Simulation summary

- ZnCdSiF8 (space group #8): GGA-PBEsol volume per atom 11 Å^3/atom
- In5NP3As (space group R3m): PET-OMat-S (machine-learned potential) volume per atom 25 Å^3/atom
- Al3BP3As (space group #25): GGA-PBEsol volume per atom 19 Å^3/atom
- Ti2CSn (space group C2/m): GGA-PBEsol volume per atom 15 Å^3/atom
- Mg3HgO2S2 (space group #5): r2SCAN meta-GGA volume per atom 18 Å^3/atom
- Mg4Zr4PdAu3In4 (space group #215): r2SCAN meta-GGA volume per atom 20 Å^3/atom
- Cd5HgSe6 (space group #157): GGA-PBEsol volume per atom 28 Å^3/atom
- ZrV2N (space group P4/nmm): PET-OMat-S (machine-learned potential) volume per atom 13 Å^3/atom
- LiYPo2 (space group #166): HSE06 hybrid DFT volume per atom 31 Å^3/atom
- Ca2Ru4B2Sn3Si (space group #107): HSE06 hybrid DFT volume per atom 17 Å^3/atom
- Mo2SSe3 (space group #31): r²SCAN+rVV10+SOC volume per atom 20 Å^3/atom
- RuRh4 (space group C2/m): r²SCAN+rVV10+SOC volume per atom 14 Å^3/atom
- NiAg7 (space group #69): GGA-PBEsol volume per atom 16 Å^3/atom
- MgLaRhSi2 (space group F222): HSE03 volume per atom 19 Å^3/atom
- Sc3Mn2IrSnGe2 (space group #38): N12 volume per atom 17 Å^3/atom
- Mo2CoNi2Si4 (space group P-3m1): GGA-PBEsol volume per atom 14 Å^3/atom
- AgCu5 (space group #65): PET-OMAD-S (machine-learned potential) volume per atom 12 Å^3/atom
- Ba2UCuO6 (space group #87): r2SCAN meta-GGA volume per atom 15 Å^3/atom
- zinc-blende CdSe (space group #216): PET-OMat-S (machine-learned potential) volume per atom 30 Å^3/atom [observed: CdSe (P63mc): volume = 28.05 Å³/atom (diffraction)]
- W3Pd (space group #223): GGA-PBEsol volume per atom 15 Å^3/atom
- K2AuBr5 (space group #107): HSE06 hybrid DFT volume per atom 35 Å^3/atom
- V4O2H7F (space group #1): PET-OMat-S (machine-learned potential) volume per atom 11 Å^3/atom
- In8Al2AsPSb8 (space group #21): MS-B86bl volume per atom 33 Å^3/atom
- Cu3Al4 (space group #160): EAM (force field) volume per atom 14 Å^3/atom
- Ba2Si3O8 (space group #14): rigid-ion Morse (force field) volume per atom 16 Å^3/atom [observed: volume = 15.64 Å³/atom (diffraction)]
- Cd5HgO6 (space group #12): SevenNet-0+D3(BJ) (machine-learned potential) volume per atom 14 Å^3/atom
- NbVO5 (space group #11): HSE06 hybrid DFT volume per atom 13 Å^3/atom
- ZnHfN2 (space group #166): GGA-PBEsol volume per atom 14 Å^3/atom
- W2Mo4AlGa (space group #47): GGA-PBEsol volume per atom 15 Å^3/atom
- Ti4VN4 (space group I4/m): r²SCAN+D3(BJ) volume per atom 10 Å^3/atom
- Mn2SnF6 (space group P-31m): HSE06 hybrid DFT volume per atom 15 Å^3/atom
- PtGe2 (space group #14): r2SCAN meta-GGA volume per atom 18 Å^3/atom [observed: PtGe2 (Pnnm): volume = 17.39 Å³/atom (diffraction)]